Computed values

C15 NbCr2 (Fd-3m) | HISS | volume: 13.4 A^3/atom [measured: volume = 14.13 Å³/atom (diffraction)]
antifluorite Mg2Si, +1.5% (110) biaxial strain | rSCAN | volume: 21.6 A^3/atom [measured: unstrained Mg2Si (Fm-3m): volume = 21.34 Å³/atom (diffraction)]
intermetallic La3Ga2 (I4/mmm, #139), +1.5% (001) biaxial strain | r2SCAN+SOC | volume: 28.6 A^3/atom
intermetallic TiMoRu6 (P4/mmm, #123) | PET-OMat-S (machine-learned potential) | volume: 14.3 A^3/atom
InSn2Te3 (P-3m1) | PET-MAD-S 1.6 (machine-learned potential) | volume: 31.8 A^3/atom
calcium fluoride (CaF2) (Fm-3m, #225), -2.25% [111] uniaxial strain | GGA-PBEsol | volume: 13.2 A^3/atom [measured: unstrained CaF2 (Fm-3m): volume = 13.59 Å³/atom (diffraction)]
intermetallic NiPdIn4 (P4/mmm, #123) | PET-OMat-S (machine-learned potential) | volume: 21.4 A^3/atom
Mg2CdZnSe3S (Cm, #8) | vdW-DF-C09 | volume: 25.3 A^3/atom